First-principles data

AM05 predicts that MnRuCo2Ni4 (space group Pmm2, #25) has a mean density of states in a window of roughly ±0.2 eV centred on EF of 1.405 states/eV per atom, a spin polarization around the Fermi energy of 6.25 % and a maximum spin magnetic moment on a single atom of 2.818 Bohr magnetons.
GLLB-SC gives ordered Sn0.1Si0.4Ge0.5 (space group I-4, #82) (uniaxially strained by +2% along [100], zero transverse strain) a hole conductivity effective mass (directional harmonic mean) of 0.136 m0.
DFT-r2SCAN predicts that K2SnCl6 (space group P21/c) (+0.8% biaxial strain in the (010) plane) has a V/N of 28 Å³ per atom. Measurements on unstrained K2SnCl6 (P4/mnc) find a volume of 27.61 Å³/atom (diffraction).
DFT (LDA) predicts that WSeS (space group P-3m1) (+2.4% uniaxial strain along [1-100]) has a computed E_gap of 0.6 eV. In experiments on WSeS (P3m1), the optical gap is 1.84 eV (film, 1 layer, photoluminescence band centre).
DFT-PBE gives Sc2Se3 (space group Pnma, #62) ((100) plane strained biaxially by +1%) an E(ε) − E(0) of 1.518 meV/atom and an average in-plane normal stress (+ tensile, − compressive) of 1.185 GPa.
HSE06@PBE gives AlSb (space group F-43m) a computed E_gap of 1.7 eV. When it is measured, the band gap is 1.65 eV (300 K).
r2SCANh gives ScPtSb (space group F-43m, #216) (cell parameters taken from ScNiSb) a computed direct band gap of 2.834 eV.
DFT-PBEsol predicts that GeBiSbSe4 (space group I-4m2, #119) has a ΔEf of -0.2 eV per atom.
DFT-PBEsol predicts that VNbO4 (space group P-42_1m, #113) ((110) plane strained biaxially by -1.6%) has a strain along the (110) plane normal of 0.648 %.
MACE-MPA-0 (machine-learned potential) gives ZnHgSSe (space group Pmm2) (+3% biaxial strain in the (001) plane) an E(ε) − E(0) of 6.833 meV/atom and an average in-plane normal stress (+ tensile, − compressive) of 1.436 GPa.
DFT-PBE predicts that PtCo3SiGe3 (space group Pm, #6) (remark: doubtful) has a mean density of states in a window of roughly ±0.2 eV centred on EF of 0.441 states/eV per atom.
SevenNet-0 (machine-learned potential) predicts that ZrCo6Ge3Si3 (space group P-6m2, #187) has a G_Hill of 61.16 GPa, an E_VRH of 166.8 GPa, a C11 of 264.1 GPa, a C12 of 156.8 GPa, a C13 of 146.9 GPa and a C33 of 442.5 GPa.